Calculated properties

- Mg$_{5}$Al$_{3}$ (Amm2): PBEsol density of states within about 0.4 eV of the Fermi energy 0.415 states/eV per atom
- TaNbN$_{2}$(100) slab (Imm2), 5.8-Å-thick slab: LDA density of states within about 0.2 eV of the Fermi energy 0.616 states/eV per atom
- Zn$_{5}$HgS$_{6}$ (Pm): PBEsol average volume per atom 20 A^3/atom
- GeC3 (Imm2), (100) surface, 7.1 Å film: PBEsol vacuum work function 4.9 eV
- Al$_{4}$Sb$_{3}$As (P$\bar{4}$3m): PBEsol CBM effective mass 0.17 m_e
- HfSeTe, S substituting for Se in a sheet, 1 in 12: BLYP (remark: doubtful: it includes the strain energy of another functional's geometry) ΔE$_{sub}$ -0.4 eV
- MgCdGa$_{4}$O$_{8}$ (R3m): PBEsol average volume per atom 11 A^3/atom
- KTlBr$_{2}$(11$\bar{2}$0) slab (P$\bar{3}$m1), 6.8-Å-thick slab: PBEsol ionization energy 5.4 eV
- Al3PAs2 (P3m1): revPBE+D3(BJ) calculated widest gap in the density of states around E$_{F}$ 1.364 eV, calculated HOMO-LUMO gap 1.364 eV
- 1T-tantalum diselenide, 2D form, number of layers: 4: PBE+D3(BJ) vacuum work function 4.7 eV; vs experiment: TaSe2 (P63/mmc): work function = 5.5 eV (film, 4 layers, in-situ ultraviolet photoemission)
- ReSSe (R3m): LDA density of states within about 0.4 eV of the Fermi energy 0.651 states/eV per atom
- Si$_{3}$CGe$_{2}$ (P3m1), neutral carbon-on-silicon antisite (next to 4 Ge), cell size N$_{atoms}$ = 24: SCAN density of states within about 0.4 eV of the Fermi energy 0.109 states/eV per atom
- diamond cubic silicon(001) slab, 5.4 Å slab, dangling bonds saturated with H: AM05 E$_{vac}$ − E$_{CBM}$ 3.4 eV
- SnZnSe$_{2}$ (R3m): MACE-MPA-0+D3(BJ) (machine-learned potential) formation energy per atom -0.4 eV/atom
- InGa4Sb5 (R3m), (11-20) surface, 4.5 Å film: PBE E$_{vac}$ − E$_{CBM}$ 3.9 eV
- GeSi$_{9}$ (P1), neutral silicon vacancy (site 3 of 9), 30-site supercell, μ_Ge at the Ge-rich limit: PET-MAD-S 1.6 (machine-learned potential) defect formation energy 3.2 eV
- WMoSe$_{4}$ (Cm), 2D form, number of layers: 2: r2SCAN+D3(BJ) (remark: doubtful) E$_{vac}$ − E$_{CBM}$ 3.9 eV
- LiAlO2 (P41212): HSE06 calculated minimum vertical band gap 6.503 eV
- Zr3Si3N8 (R3), neutral N vacancy (next to 3 Si), 28-atom cell: PBEsol calculated widest gap in the density of states around E$_{F}$ 1.139 eV, calculated HOMO-LUMO gap 0.000 eV
- α-quartz SiO2 (P3221), (0001) surface, 16.3 Å film: PBEsol E$_{surf}$ 2.4 J/m2; vs experiment: SiO2 (quartz, P3121): mean surface energy = 0.78 J/m² (powder)
- HfGeO$_{4}$ (hafnium germanate) (C2/c), neutral hafnium vacancy, cell size N$_{atoms}$ = 24: HSE06@PBE calculated widest gap in the density of states around E$_{F}$ 5.721 eV, calculated HOMO-LUMO gap 5.721 eV
- Ge$_{6}$TeSe$_{5}$ (Cm), neutral germanium vacancy (site 4 of 4), 36-atom cell, chemical potentials of the pure elements: PBE+rVV10L (remark: doubtful: it includes the strain energy of another functional's geometry) defect formation energy 0.6 eV
- rhombohedral CrCl3 (R-3), sheet, 2 layers: rev-vdW-DF2 ionization energy 6.7 eV
- Bi4Se3S3 (P2/m): PBE+D3(BJ) K$_{0}$ 37 GPa
- ZrVF$_{6}$ (I4/mmm), substitutional tungsten on the vanadium site, site fraction 1/4: PBEsol ΔE$_{sub}$ 5.6 eV
- matlockite-type SrFBr(100) slab, 6.3-Å-thick slab: PBEsol E$_{vac}$ − E$_{CBM}$ 1.6 eV
- LaY (R3m), neutral C interstitial, 24-atom cell: r²SCAN density of states within about 0.4 eV of the Fermi energy 1.427 states/eV per atom
- monoclinic sodium azide(100) slab, 8.9-Å-thick slab: optB86b-vdW ionization energy 5.7 eV
- RuRhAgAl (F-43m): PET-OMat-S (machine-learned potential) (remark: without LO-TO splitting) maximum zone-center phonon frequency (no LO-TO splitting) 255 1/cm
- BaMg$_{2}$Zn$_{2}$Si$_{3}$ (P$\bar{4}$m2), neutral zinc vacancy, cell size N$_{atoms}$ = 32: PBE+D3(BJ) density of states within about 0.4 eV of the Fermi energy 0.235 states/eV per atom
- ScGaAlN$_{3}$ (P3m1): r²SCAN calculated widest gap in the density of states around E$_{F}$ 2.980 eV, calculated HOMO-LUMO gap 2.980 eV
- In$_{2}$GaAlSeS$_{5}$ (P1): r²SCAN CBM effective mass 0.12 m_e